Formula, Symmetry, Case, Theory, Remark, Result, expt.
Mg2Pb, Fm-3m, -, LAK, -, lattice constant a 6.935 Å, a = 6.86 Å (300 K)
K4Nb2S11, "Pca2_1, no. 29", geometry: r2SCAN-rVV10, an optimally tuned hybrid with r2SCAN's spin-orbit coupling, -, calculated band gap 2.93 eV, -
NiO, "Fm-3m, no. 225", structure from r2SCAN with a Hubbard U correction, "r2SCAN+U with independent particles and G0W0's gap, where absorption reaches 1 per μm", "by direct transitions alone, 0.34 eV above the indirect gap", calculated optical gap 4.00 eV, band gap 4.3 eV (rocksalt (cubic))
CsCl-type ClTl, -, -, revPBE, -, electronic permittivity 4.56, electronic permittivity 5.1 (square of refractive index)